First-principles data

Crystal & Space group & System & Functional & Remark & Result & experimental value \\
\hline
Ba5As2OTe & No. 123 & with the lattice vectors of Ba5Sb2OTe & PBEsol+D3 & - & calculated smallest direct gap 0.567 eV & - \\
CrAg3F7 & No. 8 & - & DFT-PBEsol & - & density 5.632 g/cm³; mean distance to the nearest neighbour 1.965 Å; lattice constant a 8.622 Å; lattice constant b 6.998 Å; lattice constant c 6.005 Å; β of the conventional cell 124.1 ° & - \\
Na3CrF6 (sodium hexafluorochromate(III)) & No. 163 & - & r2SCAN+rVV10 & - & largest spin moment on one atom 2.394 μB & - \\
CuCaSb2 & No. 129 & - & PET-OMat-S (machine-learned potential) & without LO-TO splitting & highest zone-center phonon 182 cm⁻¹ & - \\
TiSe (titanium monoselenide) & No. 194 & - & DFT (LDA) & - & formation energy -1.25 eV per atom & TiSe (phase not stated): formation enthalpy = -222 kJ/mol (298.15 K, provisional value, uncertainty 42 kJ/mol, phase homogeneity range uncertain, calorimetry) \\
C40H42 & No. 2 & - & rVV10 & - & volume 8.8 Å³ per atom & volume = 9.24 Å³/atom (100 K, diffraction) \\
InGa2Al3N6 & P3m1 & -2.25% biaxial strain in the (0001) plane, other dimensions held & DFT-PBEsol & - & energy relative to the unstrained cell 17.35 meV/atom; mean in-plane stress, positive in tension -10.99 GPa & - \\
ReMo3Se4Te4 & No. 6 & - & SCAN & - & density of states within about 0.4 eV of the Fermi level 0.262 states/eV per atom & - \\